## cesium lithium bismuth bromide CsLi2BiBr6 in R-3, (11-20) surface, 6.9 Å thick film
DFT (r2SCAN) results
IP: 6.9 eV

## intermetallic Fe5GaAl2 in I4/mmm, neutral Fe vacancy (next to 4 Al, 2 Fe and 2 Ga), 32-atom host supercell, chemical potentials taken from the elemental phases
DFT (PBEsol) results
energy of formation: 1.0 eV

## palladium zirconium molybdenum selenide PdZrMoSe6 in Cm
rMGGAC results
density of states within about 0.4 eV of the Fermi energy: 0.237 states/eV per atom

## Mo3PtSe4Te4 in R3m
DFT (LDA) results
density of states within about 0.4 eV of the Fermi energy: 0.395 states/eV per atom

## indium manganese molybdenum oxide In2MnMoO6 in R3
DFT (r2SCAN) results
theoretical band gap: 0.0 eV

## HfZrS2Te2 in C2/m, sheet, 1 layer
SevenNet-0 (machine-learned potential) results
remark: doubtful: it includes the strain energy of another functional's geometry
ΔHf: -1.2 eV atom⁻¹

## silver gallium oxide AgGaO2 in Pna2_1, (010) surface, 14.2 Å thick film
DFT (r2SCAN) results
γ_surf: 1.2 J/m^2

## intermetallic RuCu2Al6 in P-3m1, Li-on-Cu substitution, on 1 of 8 sublattice sites
DFT (PBEsol) results
energy of substitution: 1.2 eV

## InAl3P3As in Pmm2, neutral Al vacancy (site 3 of 3), 32-atom supercell
DFT (PBEsol) results
remark: doubtful
total spin magnetic moment of the cell: 0.922 μB

## 4H(a)-TaSe2, I-on-Se substitution (site 1 of 4), on 1 of 24 sublattice sites
optB88-vdW results
remark: doubtful: it includes the strain energy of another functional's geometry
energy of substitution: 0.2 eV

## InBiSb2Ga2Te9 in Cm
rev-vdW-DF2 results
remark: doubtful: the average over energy may be far from the value at the Fermi level itself, and can even change the other way
density of states within about 0.4 eV of the Fermi energy: 0.381 states/eV per atom

## zirconium sulfide ZrS2 in P2_1/m, (100) surface, 14.4 Å thick film
r2SCAN+rVV10 results
IP: 6.3 eV
experiment: ZrS2 (P-3m1): ionisation energy = 6.9 eV (single crystal, (001) face, photoemission threshold)